Calculated properties

With HSE06, we obtain for BeZn2HgO4 (Pmn21) a computed energy gap of 2.04 eV.
With r2SCAN, we obtain for Rb4Nb4SbO24B7 (P1) a ΔEf of -2.61 eV per atom.
With r2SCAN, we obtain for a (10-10) slab of wurtzite magnesium selenide (P63mc) a valence band maximum below the vacuum level of 6.42 eV.
Calculations on SnZr3O8 (P-43m) with r2SCAN yield a density of 6.41 g cm⁻³, a formation energy ΔEcp relative to the most competing phases of 48 meV atom⁻¹ and a cohesive energy (E_coh) of 6.81 eV per atom.
With r2SCAN, we obtain for Ti11ZrO24 (Cm) a volume of 12.1 Å³/atom.
Calculations on V2O5 (P21/m) (metal: Li, role: cathode, start: crystal) with r²SCAN+D4 (remark: the crystal is unstable) yield an average discharge voltage to a 1.5 V cutoff vs. Li metal of 2.88 V.
With HSE06, we obtain for TaNbO2I4 (Pmn21) a net spin moment of 0.00 μ_B/atom.
Calculations on Sc6Nb2C7H (Fm-3m) with r2SCAN yield a volume of 12.1 Å³/atom.
With r2SCAN, we obtain for BiVO4 (P-4) a net spin moment of 0.00 μ_B/atom.
With an estimate of Ce³⁺'s light (PBEsol ΔSCF and a learned potential's force constants), we obtain for GdNaO2 (R-3m) an estimated Stokes shift of the Ce³⁺ emission of 0.15 eV and an estimated PL linewidth of each Ce(III) doublet component at room temperature of 162 meV.
Calculations on Zr8TiNbZn2Sb4 (I-42m) with r2SCAN yield a ΔEf of -0.65 eV per atom.
Calculations on Y7GeW8O32 (P1) with r²SCAN+U yield a ΔEf of -2.77 eV per atom.